Computed values

wurtzite boron phosphide (+1% axial strain in the [11$\bar{2}$0] direction) was studied in LDA, where its calculated smallest direct gap equals 2.637 eV. Measurements on BP (F-43m) find a smallest direct gap of 4.25 eV (film, photo- and electroreflectance).
Within LDA, potassium dichloroargentate (KAgCl2) in R-3m (lattice parameters set to KAuCl2 values) is found to have a calculated smallest direct gap of 4.055 eV.
Within HSE06, ScTiNO2 in I212121 is found to have a calculated smallest direct gap of 2.950 eV.
rhombohedral SiAsH in R3m (at the lattice parameters of SiPH) was studied in HSE06+D3(BJ), where its calculated smallest direct gap equals 3.731 eV.
tetragonal CaMo$_2$O$_4$ in I4$_1$/amd (under uniaxial strain of +3.6% in the [100] direction, other dimensions fixed) was studied in LAK, where its calculated smallest direct gap equals 1.353 eV.
monoclinic PbCd$_2$ZnSe$_4$ in Pm ((001) in-plane biaxial strain of +2.4%) was studied in DD-RSH-CAM, where its calculated smallest direct gap equals 2.278 eV.
Within DSH+SOC, tetragonal Cs$_2$SnF$_3$Br in I4mm is found to have a calculated smallest direct gap of 6.363 eV.
Within HSE06, orthorhombic strontium zinc oxide (SrZnO$_2$) in Cmcm is found to have a calculated smallest direct gap of 3.772 eV. In the lab, SrZnO2 (Pnma) shows a band gap of 3.95 eV (nanostructure, optical absorption edge).
Within HSE06, trigonal Sc$_2$InAl$_3$N$_6$ in P$\bar{3}$m1 is found to have a calculated smallest direct gap of 3.245 eV, a shear modulus (Hill average) of 157.6 GPa, a Young's modulus (Hill average) of 387.3 GPa, an elastic constant C11 of 477.7 GPa, an elastic constant C12 of 138.4 GPa and an elastic constant C13 of 93.20 GPa.
Within HSE06, delafossite YCuO$_2$ in R$\bar{3}$m is found to have a calculated smallest direct gap of 4.027 eV.
Within GW (G₀W₀@HSE06), tetragonal MgIn$_2$SnAs$_4$ in I$\bar{4}$2m ((001) in-plane biaxial strain of +0.5%) is found to have a calculated smallest direct gap of 0.985 eV.
Within B1WC, stannite Ag$_2$CdSnSe$_4$ is found to have a calculated smallest direct gap of 0.651 eV.